Computed values

tetragonal La2Rh2Cd (P4/mbm, #127), (210) slab / DFT (LDA) (remark: perhaps lowered by a distortion) / surface energy σ: 1.1 J/m²
orthorhombic ThGe2 (thorium digermanide) (Cmmm, #65), (111) slab / DFT (r2SCAN) / surface energy σ: 1.0 J/m²
BaTm2O4 (Pnma) / G0W0 from r²SCAN (remark: 4f levels left out) / computed Eg,dir − Eg (G0W0, no excitonic effects): 0.00 eV
MgPd7Se16O40 (P-1) / HSE06+D3 / net magnetization: 0.0 μ_B/atom
tetragonal Ba3Hf2O7 (I4/mmm, #139) / hybrid DFT (HSE06) / computed min. direct gap: 5.30 eV / computed band gap with SOC: 5.17 eV
Cd24Be7GaSe32 (P-43m) / hybrid DFT (HSE06) / computed energy gap: 0.0 eV
Sr3Co2O6 (R-3c) / hybrid DFT (HSE06) / computed min. direct gap: 2.68 eV / computed band gap with SOC: 2.68 eV
cubic NaBa4Sb3O12 (Im-3m, #229) / DD-r²SCANH with spin-orbit coupling / computed energy gap: 4.7 eV
triclinic BaHf7RuO16 (P1, #1), (11-1) slab / DFT (r2SCAN) (remark: may be polar) / surface energy σ: 1.0 J/m²
spinel ZnIn2O4 (Fd-3m), (100) surface / the study of adsorption in HSE06 (starting from r²SCAN's structures) / E_ads of OH (HSE06): 1.71 eV
orthorhombic ScCoSn (Pnma, #62) / DFT (r2SCAN) / V/N: 19 A^3/atom
hexagonal Zr5Sb3Se (P63/mcm, #193) / DFT (r2SCAN) / volumetric mass density: 7.71 g/cm3 / energy relative to competing phases: 33 meV atom⁻¹ / cohesive energy per atom: 5.25 eV/atom / total density of states (TDOS) at EF: 0.61 per eV per atom
monoclinic germanium monoarsenide (C2/m, #12) / DD-r²SCANH with spin-orbit coupling / computed energy gap: 1.0 eV [measured: band gap = 0.8 eV (monoclinic layered, single crystal, 77 K, scanning tunnelling spectroscopy)]
Nb6Co16Ge7 (Fm-3m), (100) surface / DFT (r2SCAN) / workfunction: 4.8 eV
rhombohedral LiBiS2 (R-3m, #166) / DFT (r2SCAN) / net magnetization: 0.0 μ_B/atom
monoclinic Ca16PdSi7O32 (Cm, #8) / DFT (r2SCAN) / shear modulus G: 49 GPa / Young modulus: 125 GPa
PdH6C4O4 (P21/m) / r²SCAN+rVV10 / heat of formation: -0.6 eV/atom
orthorhombic HfTi3N2 (Amm2, #38), (010) slab / r²SCAN+rVV10 / surface energy σ: 2.6 J/m²
tetragonal SrInBi2 (P4/mmm, #123), (111) slab / RPBE / non-dissociative CO2 adsorption energy with the RPBE functional: -0.08 eV
Ba8BiRh7F40 (P-1) / hybrid DFT (HSE06) / computed energy gap: 3.1 eV
monoclinic Pb7Bi4Se13 (C2/m, #12) / r²SCAN+rVV10 / B0: 45 GPa
tetragonal Ba16PrAg8Sc7O32 (I4/mmm, #139) / hybrid DFT (HSE06) (remark: 4f levels left out) / computed band gap with SOC: 3.09 eV
trigonal barium silicide (P-3m1, #164) / r²SCAN+rVV10 / volumetric mass density: 4.25 g/cm3 / energy relative to competing phases: 12 meV atom⁻¹ / cohesive energy per atom: 4.41 eV/atom / total density of states (TDOS) at EF: 0.28 per eV per atom [measured: density = 4.26 g/cm³ (high-pressure form, EuGe2 type)]
monoclinic gallium sesquioxide / DFT (r2SCAN) / V/N: 11 A^3/atom [measured: volume = 10.44 Å³/atom (273 K, diffraction)]
rhombohedral Bi4Te5S (R-3m, #166) / DFT (r2SCAN) / shear modulus G: 14 GPa / Young modulus: 33 GPa
Zr2PtSi2 (Immm) / DFT (r2SCAN) / computed energy gap: 0.0 eV
monoclinic LaTh3S4 (C2/m, #12) / DFT (r2SCAN) (remark: 99% if the elements aren't told apart) / relative area of the most exposed facet family in the Wulff construction: 66 %
Sr2La2O5 (Cmce) / hybrid DFT (HSE06) / computed min. direct gap: 4.95 eV
tetragonal ThOSe (thorium oxide selenide) (P4/nmm, #129) / DFT (r2SCAN) / electron band mass: 0.51 m₀
Cu2MgGeTe4 (I-42m) / hybrid DFT (HSE06) / computed energy gap: 0.9 eV
tetragonal Sr2FeAlO6 (P4/mmm, #123) / DFT (r2SCAN) / maximum on-site magnetic moment: 2.69 μ_B / spontaneous magnetization: 0.40 T / magnitude of the spin polarization at the Fermi level: 50 % / lowest energy among non-FM spin configurations, referenced to FM: 9 meV per magnetic atom
MgC2S2O6F6 (R-3) / hybrid DFT (HSE06) / computed min. direct gap: 9.03 eV